Compound  Symmetry  System  measured  Functional  Result
LaMn3Cr4O12  Im-3  -  -  HSE06  calculated band gap 3.37 eV
Ca3Ni2Sn7  Cmmm  -  -  r²SCAN+rVV10  volume 23.8 Å³/atom
Nb2C  Pbcn  (221) surface  -  r2SCAN  work function 3.07 eV
SrGa2O4  P21/c  -  volume 14.42 Å³/atom (diffraction)  r²SCANh  volume 14.3 Å³/atom
Fe8Ga  I4/mmm  -  -  r2SCAN  energy of formation -0.04 eV/atom
Cu2TeSe3  Cc  temperature: 300  -  Boltzmann equation in PBEsol  mean lattice thermal conductivity at 300 K by the Boltzmann equation in PBEsol 0.63 W/(m K); lattice thermal conductivity in its worst direction at 300 K by the Boltzmann equation in PBEsol 0.55 W/(m K); ratio of the best direction's lattice thermal conductivity to the worst's at 300 K by the Boltzmann equation in PBEsol 1.41; mean width of the phonons, as a share of their frequency, at 300 K by the Boltzmann equation in PBEsol 7.26 %; share of the lattice thermal conductivity that is tunnelling between modes at 300 K by the Boltzmann equation in PBEsol 29.21 %
La3Ga5O12(100) surface  Ia-3d  -  -  r2SCAN  surface energy 1.39 J/m2
Rb2HgSnTe4  I-42m  -  -  perturbation theory (r²SCAN)  electronic permittivity, as AMSET was given it 7.1
PrAgAl2(10-14) surface  R-3m  -  -  r2SCAN  surface energy 1.26 J/m2
IrIn2  Fddd  -  -  r2SCAN  density 11.69 g/cm³; energy above competing phases 29 meV/atom; cohesive energy 4.23 eV/atom; states at Fermi level 0.49 per eV per atom
Cu2SiSe3  Cc  -  -  ensemble Monte Carlo (on r²SCAN's valleys corrected by HSE06)  maximum drift velocity of electrons 1.47 10⁷ cm/s; mean velocity of electrons over their first 50 nm at 100 kV/cm 1.77 10⁷ cm/s; drift velocity of electrons at 100 kV/cm 0.61 10⁷ cm/s
orthorhombic ZnSiN2  Pna2_1  -  -  AMSET (on HSE06's bands)  mobility of electrons in the photodiode 336.7 cm²/(V s); mobility of holes in the photodiode 46.1 cm²/(V s)
Rb2Sn2O3  R-3m  -  -  HSE06  calculated band gap 1.65 eV
Nb4Ni4Si7  I4/mmm  -  -  r2SCAN  share of the positive part of the expansion at 300 K that modes with a negative Grüneisen parameter cancel, by r2SCAN 0.00 %; mean linear thermal expansion at 300 K in the full quasi-harmonic approximation by r2SCAN 8.6 10⁻⁶/K; thermal stress on silicon for each kelvin (from the expansion by r2SCAN) 2.32 MPa/K
Rh2O3(II)-type Al2O3  -  -  Al2O3 (R-3c): formation enthalpy -1675 kJ/mol (298.15 K)  r²SCAN+rVV10  energy of formation -3.27 eV/atom
Mg2ZnTe3  Cmc21  (010) surface  -  r²SCAN+rVV10  surface energy 0.41 J/m2
La2ZnPdO6(010) surface  P2_1/c  -  -  r2SCAN  surface energy 1.40 J/m2
Zr2NiGa3  Cm  -  -  r2SCAN  energy of formation -0.65 eV/atom
Nb5Te4  I4/m  -  -  r2SCAN  energy of formation -0.44 eV/atom
Ba2Ga2O5  Pbca  -  -  Boltzmann equation in r²SCAN  share of the lattice thermal conductivity that is tunnelling between modes at 300 K by the Boltzmann equation in r2SCAN 26.45 %; ratio of the best direction's lattice thermal conductivity to the worst's at 300 K by the Boltzmann equation in r2SCAN 1.61; lattice thermal conductivity in r2SCAN at 300 K in the worst direction 1.27 W/(m K); mean width of the phonons, as a share of their frequency, at 300 K by the Boltzmann equation in r2SCAN 2.69 %; mean lattice thermal conductivity at 300 K by the Boltzmann equation in r2SCAN 1.67 W/(m K)
ZrTiN2  R-3m  -  -  anisotropic Eliashberg theory in r²SCAN  superconducting temperature by anisotropic Eliashberg theory in r2SCAN, with any correction for spin-orbit coupling 13.7 K
BaZn3Al2  Cmcm  -  -  r²SCAN+rVV10  bulk modulus 59 GPa
Ho2SCl2  R-3m  -  -  r2SCAN  plasma energy in r2SCAN 3.35 eV; resistivity at 300 K of a square wire 8 nm wide in r2SCAN 73.5 μΩ cm; phonon-limited resistivity at 77 K by Ziman's formula in r2SCAN 19.46 μΩ cm; Drude lifetime of the electrons at 300 K in r2SCAN 4.8 fs; rise of the phonon-limited resistivity with temperature at 300 K in r2SCAN 0.346 % per K; ratio of the highest to the lowest resistivity by direction 913.73
Nb3Cu2  I4/mmm  -  -  r²SCAN+rVV10  energy of formation 0.04 eV/atom
MgAl2O4 spinel  Fd-3m  -  -  Meep, on r²SCAN with the gap of HSE06  wire-grid extinction ratio at 193 nm 0.0 dB; wire-grid transmittance at 193 nm 96 %
Cu4GeS4  P2_1/c  -  -  r2SCAN  volume 17.4 Å³/atom
La2Rh3Bi2  I213  (211) surface  -  r²SCAN+rVV10  surface energy 1.05 J/m2
Ag2MgGeO4  Pc  temperature: 600, bands: hse06, carriers: electrons, doping: 19  -  strained cells' levels (r²SCAN, without spin-orbit coupling)  electrons' deformation potential 2.9 eV
ScInS3  I4_1/amd  -  -  HSEsol  calculated least direct gap 2.40 eV; density 3.74 g/cm³; energy above competing phases 31 meV/atom
Gd2AuBi4  P-4m2  -  -  Meep, on r²SCAN  wire-grid extinction ratio at 193 nm 13.3 dB; wire-grid transmittance at 193 nm 27 %
Nb3Re2C  P4_132  -  -  r²SCAN, intrinsic part, bands filled at 300 K  spin Hall conductivity in r2SCAN with the spin along its own flow 0 ħ/e S/cm; spin Hall conductivity in r2SCAN -741 ħ/e S/cm
chalcopyrite ZnGeP2  -  -  formation enthalpy -96.7 kJ/mol  r2SCAN  energy of formation -0.29 eV/atom